r²SCAN+rVV10 predicts that BrCl8Cs3Ge3 (No. 31) has a formation energy from the elements of -1.56 eV atom⁻¹. r²SCAN+rVV10 predicts that Fe3Pt2Ga (Cmmm) has a largest atomic magnetic moment of 3.11 μB, a magnetization of 1.31 T, an absolute DOS spin polarization at E_F of 61 % and an energy advantage of parallel spin alignment over the best alternative arrangement of 61 meV per magnetic atom. r²SCAN gives CuSr (No. 194) a formation energy from the elements of -0.08 eV atom⁻¹. anisotropic Eliashberg theory in PBEsol predicts that NiAs-type ScTe (No. 194) has a T_c obtained by solving the anisotropic Eliashberg equations of 0.1 K. r²SCAN predicts that Ba6In4Pb (No. 123) has a formation energy from the elements of -0.54 eV atom⁻¹. rev-vdW-DF2 gives AgInP2Se6 (No. 146) a crystal density of 5.15 g/cm3 and a decomposition energy (negative if stable) of -41 meV atom⁻¹. r²SCAN predicts that Ca8F12O40Si19 (No. 3) has a V/N of 13.3 Å^3/atom. r²SCAN+D4 gives BiCI3O2 (No. 99) a formation energy from the elements of -0.77 eV atom⁻¹. r²SCAN gives MoP3 (Pnma) a root mean square Fermi velocity of 3.37 10⁵ m/s. r²SCAN predicts that Br2Pb (No. 147) has a crystal density of 5.55 g/cm3, a decomposition energy (negative if stable) of 19 meV atom⁻¹ and an atomization energy per atom of 2.88 eV atom⁻¹. As measured, Br2Pb (Pnma) has a density of 6.66 g/cm³ and a cohesive energy of 2.4 eV per atom. r²SCAN gives NTi3Zn (No. 63) a phonon-limited resistivity at 300 K along the most conductive direction (r2SCAN) of 24.05 micro-ohm cm. r²SCAN predicts that S3TaTi2 (No. 187) has a decomposition energy (negative if stable) of 97 meV atom⁻¹ and a density of states at the Fermi level of 0.50 per eV per atom. r²SCAN gives MoO7Si2 (No. 5) a high-frequency dielectric constant of 2.53, a frequency of the lowest-lying optic mode at the zone centre of 52 cm⁻¹ and a highest Γ-point phonon frequency including LO–TO splitting of 1192 cm⁻¹. r²SCAN+rVV10, averaged at 300 K predicts that α-ITe has an avg. m_h* of 1.85 mₑ. r²SCAN+rVV10 with independent particles and HSE06's gap gives Br5SbSr4 (No. 71) an ion-clamped dielectric constant within the independent-particle approximation (IPA) of 4.12, a variation of the optical absorption onset with polarisation of 1.09 eV, a maximum theoretical power conversion efficiency (PCE) of a solar absorber layer 500 nm thick of 20.2 % and an absorption coefficient at 589 nm of 1.23 per μm. r²SCAN+rVV10 predicts that PSn (No. 10) has a net magnetic moment μ of 0.00 μB/atom. r²SCAN predicts that AcBO3 (Pnma) has a net magnetic moment μ of 0.00 μB/atom. r²SCAN+rVV10 predicts that orthorhombic AsH2KO4 has a V/N of 12.7 Å^3/atom. r²SCAN gives GaO8P2Sb (No. 5) a net magnetic moment μ of 0.00 μB/atom. r²SCAN gives Ag2S4W (No. 121) a formation energy from the elements of -0.38 eV atom⁻¹. r²SCAN predicts that Re4Tc (No. 63) has a V/N of 14.6 Å^3/atom. r²SCAN gives AuAlS2 (R-3m) a V/N of 19.4 Å^3/atom. r²SCAN gives HgO4W (No. 13) a V/N of 13.1 Å^3/atom. As measured, HgO4W (C2/c) has a volume of 13.47 Å³/atom (295 K, diffraction). HSE predicts that C2HgN2O2 (No. 166) has a calculated band gap of 4.96 eV. r²SCAN predicts that MgPdH (P4/mmm) has a V/N of 11.8 Å^3/atom. r²SCAN gives YB3C3 (Cmme) a V/N of 10.6 Å^3/atom. vdW-DF3-opt2 gives HfNbTe (P4/nmm) (no spin) a formation energy from the elements of -0.46 eV atom⁻¹. Boltzmann equation in r²SCAN gives As3LiSi2 (No. 9) (temperature: 300, grain: 50) an average lattice thermal conductivity at 300 K from the Boltzmann transport equation with r2SCAN of 15.48 W/mK, a smallest principal value of the lattice thermal conductivity tensor at 300 K from the Boltzmann transport equation with r²SCAN of 13.56 W/mK, a ratio of κ_L in the most conductive direction to that in the least conductive at 300 K (Boltzmann transport, r²SCAN) of 1.28, an average phonon broadening relative to mode frequency at 300 K from the BTE with the r2SCAN functional of 0.5 %, a Wigner coherence term as a fraction of the total lattice thermal conductivity at 300 K (r2SCAN, Boltzmann transport) of 1 % and a phonon thermal conductivity for 50 nm grains at 300 K calculated with r2SCAN of 5.0 W/mK. r²SCAN gives LiCuP (P4/nmm) a formation energy from the elements of -0.46 eV atom⁻¹. r²SCAN+rVV10 gives ClF6NO2 (No. 65) a crystal density of 2.69 g/cm3, a decomposition energy (negative if stable) of 44 meV atom⁻¹ and an atomization energy per atom of 2.31 eV atom⁻¹. HSE gives KLaS4Si (No. 4) a calculated band gap of 3.74 eV. r²SCAN gives LiN3 (No. 12) a crystal density of 1.76 g/cm3, a decomposition energy (negative if stable) of -5 meV atom⁻¹, an atomization energy per atom of 4.15 eV atom⁻¹ and a density of states at the Fermi level of 0.28 per eV per atom. In the lab, LiN3 (monoclinic, C2/m) shows a density of 1.83 g/cm³.